DFT results

DFT-PBE run on Si3B4O12 (C2) finished: E_form = -2.5 eV atom⁻¹
DFT (LDA) run on YAuSn (R3m) finished: E_form = -0.9 eV atom⁻¹
DFT-PBE run on UAsS (P4/nmm) finished: calculated band gap = 0.0 eV; vs expt.: band gap 0 eV (a metal, no gap)
DFT-PBE run on AuCa (Pm-3m) finished: mass density = 8.15 g/cc, cohesive energy E_c = 3.26 eV atom⁻¹, DOS at E_F = 0.73 per eV per atom
hybrid DFT (HSE06) run on lithium cyanate (LiOCN) (R3m) finished: volume = 11 Å³/atom
DFT (r2SCAN) run on OsTa (P4/mmm) (remark: the magnetic order is undecided) finished: maximum local magnetic moment = 0.18 μB, saturation magnetisation μ_0M_s = 0.07 T, magnitude of the spin polarisation P at the Fermi energy = 24 %, ferromagnetic stabilization energy relative to the lowest competing magnetic order = 1.1 meV per magnetic atom
DFT (LDA) run on Be3Mn (Pm-3m) finished: E_form = -0.1 eV atom⁻¹
hybrid DFT (HSE06) run on CdMg4SeS4 (I-4) finished: calculated band gap = 3.8 eV